DFT results

At the r2SCAN+D3(BJ) level, SiS2-type beryllium bromide shows an a of 5.512 Å, a b lattice parameter of 10.40 Å, a c of 5.527 Å, a crystallographic density Dx of 3.540 g/cm³, a mean nearest-neighbour (NN) spacing of 2.189 Å and a mean interatomic distance between bromine and its 2 nearest neighbouring atoms of 2.189 Å. As measured, it has a = 5.569, b = 10.405, c = 5.543 Å (diffraction, on the paper's own axes) and a density of 3.465 g/cm³ (orthorhombic, 298 K).

According to PBEsol, Al4GaP3As2 (Cm) has an a of 6.787 Å, a b lattice parameter of 3.932 Å, a c of 16.16 Å, a crystallographic density Dx of 3.269 g/cm³, a mean nearest-neighbour (NN) spacing of 2.387 Å and a mean interatomic distance between aluminum and its 4 nearest neighbouring atoms of 2.403 Å.

At the rev-vdW-DF2 level, SnSb₂S₂Te₂ (R3m, no. 160) shows an a of 4.160 Å and a c of 39.26 Å.

According to r2SCAN, α-lithium metaborate has an a of 5.835 Å, a b lattice parameter of 4.357 Å, a c of 6.369 Å, a crystallographic density Dx of 2.261 g/cm³, a mean nearest-neighbour (NN) spacing of 1.494 Å and an angle between the a and c axes of the conventional cell of 115.5 degrees. Measurements on LiBO2 (P21/c) find a = 5.853, b = 4.346 Å (monoclinic, infinite BO2 chains, single crystal, P2_1/c setting, single-crystal XRD, on the paper's own axes) and a density of 2.223 g/cm³ (298 K).

According to PBE, an O_N center (site 8 of 8) in GeSi₅N₈ (Pm, no. 6) (substitution level 1/16) has an a of 7.804 Å, a b lattice parameter of 2.952 Å, a c of 7.801 Å, an average nearest-neighbor distance at the 3-coordinate dopant site of 1.868 Å and an atomic volume change ΔΩ/Ω0 of 1.952 %.

At the PBEsol level, a Be_Al center (site 4 of 5) in Ga₃Al₅As₄Sb₄ (P3m1, no. 156) (Be doping level: 6.67%) shows an a of 4.143 Å, a c of 27.57 Å, an average nearest-neighbor distance at the 4-coordinate dopant site of 2.341 Å and an atomic volume change ΔΩ/Ω0 of -1.368 %.

At the PBE+D3(BJ) level, Cl substituting for S (next to 3 Ta) in TaWS4 (P-6m2) (6.25% Cl) shows an a of 3.224 Å, a c of 12.10 Å, an average nearest-neighbor distance at the 3-coordinate dopant site of 2.538 Å and an atomic volume change ΔΩ/Ω0 of 0.324 %.

According to PBE+D3(BJ), an As_Te center (site 1 of 8) in MoW₃Te₈ (Pm, no. 6) (As doping level: 6.25%) has an a of 6.283 Å, a b lattice parameter of 3.478 Å, a c of 13.30 Å, an average nearest-neighbor distance at the 3-coordinate dopant site of 2.622 Å and an atomic volume change ΔΩ/Ω0 of -1.583 %.

According to PBE+D3(BJ), a Ga_Ti center in TiSnS₄ (C2/m, no. 12) (Ga doping level: 16.7%) has an a of 12.55 Å, a b lattice parameter of 3.548 Å, a c of 6.250 Å, an average nearest-neighbor distance at the 6-coordinate dopant site of 2.488 Å and an atomic volume change ΔΩ/Ω0 of 0.032 %.

At the PBE+D3(BJ) level, a W_Mo center in TaMoS₄ (P6̄m2, no. 187) (doped at 1 in 4, biaxially strained by +1% in the (0001) plane) shows an a of 3.260 Å, a c of 11.99 Å, an average nearest-neighbor distance at the 6-coordinate dopant site of 2.422 Å and an atomic volume change ΔΩ/Ω0 of 0.076 %.

At the PBEsol level, In substituting for Sn (site 2 of 4) in SnGe (P3m1) (under +1% of biaxial strain in the (0001) plane, 6.25% In) shows an a of 4.346 Å, a c of 14.24 Å, an average nearest-neighbor distance at the 4-coordinate dopant site of 2.715 Å and an atomic volume change ΔΩ/Ω0 of 0.327 %.

At the rev-vdW-DF2 level, a N_Se center (site 1 of 3) in WMoSSe₃ (P3m1, no. 156) (substitution level 1/12) shows an a of 3.246 Å, a c of 12.83 Å, an average nearest-neighbor distance at the 3-coordinate dopant site of 2.005 Å and an atomic volume change ΔΩ/Ω0 of -1.736 %.